Calculated properties

GW (G0W0@r²SCAN) predicts that Nb2Br7F3 in C2 (start: r²SCAN) has a computed energy band gap of 3.66 eV.

Experimentally, Sb2Se1.5Te1.5 (alloy) has an optical gap of 0.09 eV (optical properties). HSE06 predicts that rhombohedral Sb4Se3Te3 in R3m has a computed energy band gap of 0.34 eV.

HSE06 gives rhombohedral Mg4S5Zn in R-3m a computed energy band gap of 2.90 eV.

HSEsol gives AgBiSnSe3 in P3m1 a computed energy band gap of 0.28 eV.

HSE06 gives orthorhombic In4P2S3 in Imm2 a computed energy band gap of 1.73 eV.

In experiments on MgN2Sn (alloy, Fm-3m), the band gap is 2.3 eV. r²SCANh predicts that β-NaFeO2-type MgN2Sn has a computed energy band gap of 2.26 eV.

PBE predicts that Ti4WSi3 in I4/mcm has a computed energy band gap of 0.00 eV.

DD-r²SCANH with spin-orbit coupling predicts that tetragonal HfO6Pb2Ti in P4mm has a computed energy band gap of 3.70 eV.